First-principles data

[DFT (r2SCAN)] BaYCu2O5 (space group P4/mmm): shear modulus = 72 GPa, Young's modulus = 187 GPa
[DFT (r2SCAN)] LaZrO2 (space group Fd-3m): formation energy = -2.77 eV/atom
[DFT (r2SCAN)] HfZn3 (space group Fm-3m): shear modulus = 35 GPa, Young's modulus = 94 GPa
[r2SCAN+U] LaRu3V2O14 (space group C2): volume = 12.5 Å³/atom
[DFT (r2SCAN)] Zr3CoZn (space group Cmcm): density = 7.05 g/cm³, energy above competing phases = 43 meV/atom, cohesive energy = 4.87 eV/atom, states at Fermi level = 0.63 per eV per atom
[r2SCAN with spin-orbit coupling in second variation] ThMnAl (space group Imma): orbital moment of the most magnetic atom in r2SCAN = -0.029 μB
[DFT (r2SCAN)] Ag4Cu5O10 (space group C2/m): volume = 12.0 Å³/atom
[r2SCAN+rVV10] cubic aluminum nitride (space group F-43m): formation energy = -1.65 eV/atom [lab value: AlN (hexagonal, P63mc): formation enthalpy = -318 kJ/mol (298 K)]
[DFT (r2SCAN)] MnFe8 (space group I4/mmm), (332) slab: surface energy = 2.49 J/m2
[r2SCAN+rVV10] NbVO4F2 (space group P3_1): computed band gap = 2.30 eV
[DFT (r2SCAN)] LuScO3 (space group P63cm): volume = 12.9 Å³/atom
[DFT (r2SCAN)] Sr2Ga2SiO7 (space group P2_1): bulk modulus = 99 GPa
[DFT (r2SCAN)] BaYZrPdAu (space group P4/nmm): largest atomic moment = 0.10 μB, magnetisation = 0.00 T, size of the spin polarisation at Fermi level = 0.00 %, lead of parallel spins over the best other order = -22 meV per magnetic atom
[r2SCAN+U] MnF3 (space group R-3): largest atomic moment = 3.94 μB, magnetisation = 0.87 T, lead of parallel spins over the best other order = 64 meV per magnetic atom [lab value: MnF3 (monoclinic, C2/c): ordered moment = 4 μB (for Mn, 4.2 K)]
[r2SCAN+rVV10] Rb3UTe4 (space group P2/c): magnetic moment = 0.00 μB/atom
[DFT (r2SCAN)] GaSiBO5 (space group P21/c): formation energy = -2.55 eV/atom
[GW (G0W0@r2SCAN)] LiSi2N3 (space group Pbcn): computed band gap = 7.24 eV [lab value: LiSi2N3 (Cmc21): optical gap = 6.4 eV (the energy of exciton creation, at an unstated temperature, by diffuse reflectance)]
[DFT-LDA] Ti2NiB3 (space group Cmcm), compare: mixture: volume in LDA = 9.06 Å³ per atom, formation energy in LDA = -0.953 eV per atom
[r2SCAN+rVV10] Ca4P2Te (space group I-42d): formation energy = -1.51 eV/atom
[r2SCAN+U] Mn3Ti2TcO9 (space group P3c1): largest atomic moment = 4.17 μB, magnetisation = 0.00 T, lead of parallel spins over the best other order = -76 meV per magnetic atom
[DFT (r2SCAN)] Ga2V3S6 (space group P-3m1): shear modulus = 23 GPa, Young's modulus = 57 GPa
[r2SCAN+U] Zn7Fe22O40 (space group P1): volume = 10.9 Å³/atom
[DFT (r2SCAN)] GaMo3O6 (space group R-3): largest atomic moment = 0.47 μB, magnetisation = 0.00 T, lead of parallel spins over the best other order = -30 meV per magnetic atom
[DFT (PBEsol)] rock-salt germanium selenide: bulk modulus = 66 GPa [lab value: GeSe (Pnma): bulk modulus = 37.9 GPa]
[DFT (r2SCAN)] Zr6AlGe (space group P-1): density = 6.32 g/cm³, energy above competing phases = 51 meV/atom, cohesive energy = 5.61 eV/atom, states at Fermi level = 0.86 per eV per atom
[r2SCAN+rVV10] LaAuS (space group Cmce): formation energy = -1.71 eV/atom
[DFT (PBEsol)] Zr2Fe2Sn (space group P4/mbm): formation energy = -0.29 eV/atom
[r2SCAN+U] Na2Mn(SeO4)2·2H2O (space group P21/c): formation energy = -1.36 eV/atom
[PBEsol+DMFT at 600 K with U = 8.4 eV and a fixed double counting, paramagnetic] LiNi8Si2 (space group Immm), u: 8.4, double counting: fixed, bands: pbesol, kelvin: 600: paramagnet's gap by DMFT = 0.0 eV, mass enhancement by DMFT = 1.53, electronic heat capacity coefficient γ by DMFT, per formula unit = 25.9 mJ/(mol K²), paramagnet's largest lasting local moment along one axis by DMFT = 0.15 μB, largest instantaneous local moment along one axis by DMFT = 1.00 μB
[r2SCAN+rVV10] LaTh2 (space group P-3m1): bulk modulus = 42 GPa
[DFT (PBEsol)] Sr2La2NiTa2N7 (space group Immm): shear modulus = 57 GPa, Young's modulus = 147 GPa
[DFT (r2SCAN)] CoB (space group Cmcm), no spin: formation energy = -0.27 eV/atom